Task: estimate the HSE06 result for Bi2LaLuO6 (R3).
Answer: computed smallest direct band-gap energy E_g,dir 4.33 eV

Q: What does HSE06 give for KBeAs (Pnma)?
A: The computed smallest direct band-gap energy E_g,dir is 2.25 eV, the density is 2.77 g/cc and the energy relative to the most stable decomposition products is -93 meV atom⁻¹.

Task: estimate the HSE06 result for CuRb2S4V (Fddd).
Answer: computed smallest direct band-gap energy E_g,dir 2.25 eV

Q: What does HSE06 give for Be2F6LiRb (P1)?
A: The computed smallest direct band-gap energy E_g,dir is 10.12 eV.

Task: estimate the HSE06 result for CaGeMgO4 (Pnma).
Answer: computed smallest direct band-gap energy E_g,dir 5.59 eV

Task: estimate the HSE06 result for LiBiTe2 (Fdd2).
Answer: computed smallest direct band-gap energy E_g,dir 1.11 eV

Q: What does HSE06 give for Ag5CdSe4Tl (Cm)?
A: The computed smallest direct band-gap energy E_g,dir is 0.87 eV.

Task: estimate the HSE06 result for BrClS2Sc2 (Pmm2).
Answer: computed smallest direct band-gap energy E_g,dir 3.08 eV

Q: What does HSE06 give for Cs4O8Th3 (R-3m)?
A: The computed smallest direct band-gap energy E_g,dir is 3.37 eV.

Task: estimate the HSE06 result for Cl3SnTl (R3c).
Answer: computed smallest direct band-gap energy E_g,dir 2.68 eV

When NaSbTe2 (alloy, Fm-3m) is measured, the band gap is 0.47 eV.
Task: estimate the HSE06 result for NaSbTe2 (Cc).
Answer: computed smallest direct band-gap energy E_g,dir 0.90 eV

In the lab, FLi (Fm-3m) shows a band gap of 13.6 eV (direct, at zone centre).
Q: What does r2SCAN give for wurtzite FLi?
A: The computed smallest direct band-gap energy E_g,dir is 8.58 eV.